Calculated properties

## tetragonal Ba5Bi2O2 in P4/mmm
r²SCAN and r²SCAN+rVV10 results
static permittivity: 31.9

## monoclinic Ca5N5Nb in Cm
r²SCAN results
static permittivity: 15.9

## orthorhombic CsNa3P4O12·4H2O in Imm2
r²SCAN results
static permittivity: 5.3

## tetragonal Al2BiSb in I-42d
r²SCAN and r²SCAN+rVV10 results
static permittivity: 13.4

## orthorhombic FO7RuTa2 in Cmmm
r²SCAN and HSE06 results
static permittivity: 113.0

## cubic ordered InAs0.75P0.25 in P-43m
r²SCAN and r²SCAN+rVV10 results
static permittivity: 15.0

## orthorhombic CuLaO3 in Pbcm
r²SCAN results
static permittivity: 13.9

## Na14Mn2O9 in P-3
r²SCAN+U and HSE06 results
static permittivity: 6.5

## La2AlN3 in C2/c
r²SCAN results
static permittivity: 35.1

## monoclinic O4Rb2Zn3 in C2/c
r²SCAN results
static permittivity: 9.5

## trigonal B2BiHO5 in P31
r²SCAN results
static permittivity: 19.8

## orthorhombic O4SbSn in Cmmm
r²SCAN results
static permittivity: 26.5

## rhombohedral CaO3Zr in R3c
r²SCAN results
static permittivity: 22.0
observed: CaO3Zr (orthorhombic perovskite, Pnma): static permittivity = 30

## AgCo(SeO4)2 in C2/m
r²SCAN+U and HSE06 results
static permittivity: 8.5

## rhombohedral MnSeTeZn in R3m
r²SCAN+rVV10 and HSE06 results
static permittivity: 8.8

## monoclinic Ba5CrN5 in C2/m
r²SCAN and r²SCAN+rVV10 results
static permittivity: 22.1